Computed values

Calculations on chalcopyrite LiInTe2 in I-42d with GGA-PBEsol yield a calculated band gap of 1.46 eV. In the lab, LiInTe2 (I-42d) shows a band gap of 1.46 eV (chalcopyrite).
With GGA-PBEsol, we obtain for TbTe (terbium monotelluride) in Fm3̄m a lattice parameter a of 6.148 Å, a crystallographic density Dx of 8.191 g/cm^3, a mean NN distance of 3.074 Å, a shortest Te–X distance (X in the first shell) of 3.074 Å and a d_max from Te to its first coordination shell of 3.074 Å. As measured, it has a = 6.102 Å (diffraction).
With GGA-PBEsol, we obtain for Al₆AsP₅ in Cm a volume per atom of 20.9 Å³/atom.
Calculations on Ti2NbCoSi4 in Pmmm with GGA-PBEsol yield a volume per atom of 13.6 Å³/atom.
With r2SCAN+rVV10, we obtain for Ni₂Nb₅ in I4/mmm (at 8 GPa) a density of electronic states g(E) within roughly 0.2 eV on either side of the Fermi level of 0.935 states/eV per atom.
Calculations on Sb2O5 in Cmmm with r²SCAN yield a formation energy from the elements of -1.40 eV atom⁻¹. When Sb2O5 (C2/c) is measured, the formation enthalpy is -971.9 kJ/mol (298 K, Barin thermochemical tables).
With r2SCAN+rVV10, we obtain for AlSe₂ in P3̄m1 (remark: doubtful: it includes the strain energy of another functional's geometry) a relative total energy (P1 phase taken as zero) of 112.5 meV atom⁻¹.
Calculations on In4NPAs2 in P3m1 (at 2 GPa) with r2SCAN+D3(BJ) yield a density of electronic states g(E) within roughly 0.2 eV on either side of the Fermi level of 0.078 states/eV per atom.
Calculations on Nb2N in I41/amd (on the lattice of Mo2N) with HSE yield a density of electronic states g(E) within roughly 0.2 eV on either side of the Fermi level of 0.303 states/eV per atom.
Calculations on Bi₈AuAg in C222 with r²SCAN yield a volume per atom of 30.2 Å³/atom.
With HSE, we obtain for ZnHg₃Cd₂S₆ in Cm (at 4 GPa) a calculated smallest direct gap of 1.385 eV.
With r²SCAN, we obtain for ZrNiO₃ in R3̄ a calculated band gap of 2.67 eV.